Computed values

Cu₂CdSnS₃Se in No. 1 by PET-OMAD-S (machine-learned potential) => volume 21.4 Å3/atom
BeZn4Se4Te in R3m by MACE-MPA-0+D3(BJ) (machine-learned potential) => volume 22.7 Å3/atom
TiNbZn₄ in No. 216, -3% biaxial strain in the (001) plane by r2SCAN => volume 14.2 Å3/atom
VAg3 in Pm-3m by r²SCAN+rVV10 => volume 17.0 Å3/atom
MgCd2HgS4 in I-42m by LDA => volume 23.5 Å3/atom
Ba4CaTe5 in R-3m, -1.5% biaxial strain in the (0001) plane by HSE06 => volume 40.6 Å3/atom
ordered Sn₀.₇₅Ge₀.₂₅O₂ in No. 71, -2.4% biaxial strain in the (001) plane by r2SCAN => volume 11.0 Å3/atom
Mn₂IrRh₂PtAl₂ in No. 115, P-4m2 order with 67% unlike pairs by r²SCAN+rVV10 => volume 13.7 Å3/atom
Li₂InICl₂ in No. 121 by r2SCAN => volume 26.8 Å3/atom
CoPt₇Ge₄ in No. 6, +3% biaxial strain in the (001) plane by PBEsol => volume 15.0 Å3/atom
InGa₃BP₅ in No. 160 by PBEsol => volume 19.3 Å3/atom
Mn₄Pt₅Ni in No. 123, at 1.5 GPa by PBEsol (remark: doubtful) => volume 13.9 Å3/atom
MgAg₂SnS₄ in No. 111 by LDA => volume 22.9 Å3/atom
Ti2NbMo5 in P42/mmc by PBEsol => volume 15.4 Å3/atom
Co3Cu3Sn2 in Pmmm by PBEsol => volume 12.9 Å3/atom
ScCd₂TaO₆ in No. 123 by r2SCAN => volume 12.9 Å3/atom
NbS₂ in No. 205 by rev-vdW-DF2 => volume 18.6 Å3/atom
Sr2YScAg4Zn4 in C2/m by HSE06 => volume 23.5 Å3/atom
BaCu₃O₄ in No. 223 by LDA => volume 12.0 Å3/atom [experiment: BaCu3O4 (Cmmm): volume = 14.80 Å³/atom (diffraction)]
TiWS₂Se₂ in No. 164, -0.5% biaxial strain in the (0001) plane by GFN1-xTB (tight binding) (remark: doubtful: it relaxed to a cell whose proportions differ from the given one's by over 8%) => volume 17.4 Å3/atom
ordered Cd₀.₄Zn₀.₆S₀.₆Se₀.₄ in No. 166 by PBEsol => volume 18.4 Å3/atom
C10F22 in P-1 by rVV10 (remark: doubtful) => volume 11.1 Å3/atom
Hf₂RuNiBi₂ in No. 122 by HSE06 => volume 20.7 Å3/atom
LaMnNP in No. 129, -1.5% biaxial strain in the (001) plane by r2SCAN => volume 14.7 Å3/atom
IrSn₄ in No. 68 by r2SCAN => volume 23.2 Å3/atom [experiment: IrSn4 (I41/acd): volume = 22.66 Å³/atom (diffraction)]
C₆H₁₄N₄O₄S₂ in No. 2, at 2 GPa by r²SCAN+D4 => volume 8.8 Å3/atom [experiment: C6H14N4O4S2 (P-1) at ambient pressure: volume = 10.85 Å³/atom (300 K, diffraction)]
Ba₃SiS₄O in No. 160, at 0.5 GPa by r2SCAN => volume 27.7 Å3/atom
NiPtO₄ in No. 164, -2% uniaxial strain along [0001] by rVV10 => volume 10.9 Å3/atom
RhRuAl in No. 69 by PBEsol => volume 14.3 Å3/atom
In3AlGaP2As3 in Pm by r2SCAN => volume 25.1 Å3/atom
CdZn4O5 in I4/mmm, +1% biaxial strain in the (001) plane by PBEsol => volume 10.6 Å3/atom
ordered CdSnP₀.₅Sb₁.₅ in No. 5, +1.2% biaxial strain in the (001) plane by r2SCAN => volume 32.7 Å3/atom